[DFT-LDA] Ga2SiTe (P3m1), biaxially strained by +1% in the (0001) plane (remark: without LO-TO splitting): highest-frequency Γ mode without LO–TO splitting = 371 cm-1
[PET-MAD-S 1.6 (machine-learned potential)] In2AlPAs2 (Imm2): heat of formation = -0.45 eV per atom
[rSCAN] rock salt strontium monotelluride: calculated lowest direct band-gap energy E_dir = 2.878 eV [measured: smallest direct gap 3.6 eV (optical spectroscopy)]
[HSE] gold monochloride, freestanding sheet: calculated lowest direct band-gap energy E_dir = 3.449 eV
[DFT-LDA] Sb2Ga2N3As (Cm): electronic DOS g(E_F) = 0.015 states/eV per atom
[SCAN] Zr6CN3 (R3), biaxially strained by -4.5% in the (0001) plane: DOS near E_F (about ±0.2 eV) = 0.607 states/eV per atom
[GGA-PBEsol] TiCrS2 (P-3m1) (remark: doubtful: it includes the strain energy of another functional's geometry): heat of formation = -1.02 eV per atom
[r²SCAN] germanium(IV) selenide, freestanding sheet: heat of formation = -0.14 eV per atom
[r²SCAN] MgZn2Te3 (magnesium zinc telluride) (Imm2), +3% biaxial (001) strain at constant perpendicular cell length: average nearest-neighbor distance = 2.719 Å, minimum first-shell coordination distance d_min of Mg = 2.822 Å, longest Mg–X distance (X = first-shell neighbor) = 2.860 Å
[PET-OMat-S (machine-learned potential)] intermetallic Pd2AgLi (Fm-3m): lowest ω_opt(Γ) (< 0 if imaginary) = 116.2 cm-1
[GGA-PBE] L12 TiCo3 (Pm-3m) (remark: without LO-TO splitting): highest-frequency Γ mode without LO–TO splitting = 283 cm-1
[MACE-MPA-0+D3(BJ) (machine-learned potential)] mercury(I) bromide (I4/mmm), uniaxial strain ε = -1.6% along [100]: volume = 31.5 Å^3/atom [measured: unstrained HgBr (I4/mmm): volume 30.00 Å³/atom (diffraction)]
[PET-OMat-S+D3(BJ) (machine-learned potential)] indium sulphide (R-3m), biaxially strained by +1.5% in the (0001) plane (remark: without LO-TO splitting): highest-frequency Γ mode without LO–TO splitting = 279 cm-1 [measured: unstrained In2S3 (beta, I41/amd): highest zone-centre phonon 368 cm⁻¹ (300 K, Raman)]
[SevenNet-l3i5 (machine-learned potential)] LiFeP2O7 (P21), -3% uniaxial strain along [001] (remark: not the ground state): volume = 12.1 Å^3/atom [measured: unstrained LiFeP2O7 (P21): volume 11.60 Å³/atom (diffraction)]
[SCAN] TiGe (titanium germanide) (Fm-3m): DOS near E_F (about ±0.2 eV) = 0.261 states/eV per atom, mean carrier speed at the Fermi energy = 3.860 10⁵ m/s
[GGA-PBE] MgCdZn2Te4 (magnesium cadmium zinc telluride) (P-4m2): electron effective mass m* = 0.10 m₀
[MACE-MPA-0 (machine-learned potential)] Co2HfSi2 (cobalt hafnium silicide) (I4/mmm), biaxially strained by -0.8% in the (001) plane: E_strain = 1.394 meV per atom, direction-averaged in-plane stress σ_ip (positive for tension) = -2.106 GPa
[revPBE] Ba3TaTi2O9 (P4/mmm), -4.5% uniaxial strain along [100] (remark: doubtful): DOS near E_F (about ±0.4 eV) = 0.192 states/eV per atom
[optB88-vdW] GeSnO2 (P4mm): lowest ω_opt(Γ) (< 0 if imaginary) = -58.25 cm-1
[PET-OMat-S (machine-learned potential)] SnZn2Li6Pt6Ge (Fmm2): heat of formation = -0.50 eV per atom
[HSE06@PBE] Ca3NP (Pm-3m): calculated bandgap = 1.87 eV
[PET-OMat-S+D3(BJ) (machine-learned potential)] In3BN4 (Cmc21): lowest ω_opt(Γ) (< 0 if imaginary) = 74.10 cm-1
[PBE+D3(BJ)] B2 AgMg (Pm-3m), at 4 gigapascals: volume = 16.6 Å^3/atom [measured: AgMg (Pm-3m) at ambient pressure: volume 16.85 Å³/atom (diffraction)]
[GGA-PBE] SrAsFeMnO6 (R3) (remark: not the ground state): max. atomic spin moment m_s = 3.784 μ_B
[PET-MAD-S 1.6 (machine-learned potential)] ZnHg3S2Se2 (I4/mmm): volume = 21.5 Å^3/atom
[GGA-PBEsol] WSO6 (P4mm) (remark: doubtful): hole effective mass (harmonic mean over directions) = 1.466 m₀
[MACE-MPA-0 (machine-learned potential)] CaLaFe2O6 (Fm-3m): bulk modulus K = 160 GPa
[GGA-PBE] CoNiSi (cobalt nickel silicide) (F-43m), using the PtNiSi cell parameters: average nearest-neighbor distance = 2.431 Å, average distance from the Co site to its 4 nearest neighbors = 2.431 Å
[HSE06@PBE] WMo3S8 (tungsten molybdenum sulfide) (Pmm2), biaxially strained by +2.4% in the (001) plane: calculated lowest direct band-gap energy E_dir = 2.031 eV
[EAM (force field)] intermetallic W5Mo2 (Fmmm), biaxially strained by +0.75% in the (100) plane: E_strain = 3.025 meV per atom, direction-averaged in-plane stress σ_ip (positive for tension) = 4.060 GPa
[PET-MAD-S 1.6+D3(BJ) (machine-learned potential)] BiSb3Se3Te3 (R3m), uniaxial strain ε = +1.6% along [100]: E_strain = 1.158 meV per atom, uniaxial stress σ (positive in tension) = 0.752 GPa
[GGA-PBEsol] LiNbS3 (lithium niobium sulfide) (C2/m), at 16 gigapascals: density ρ = 4.387 g/cc, average nearest-neighbor distance = 2.347 Å, smallest separation between any niobium atom and another atom = 2.367 Å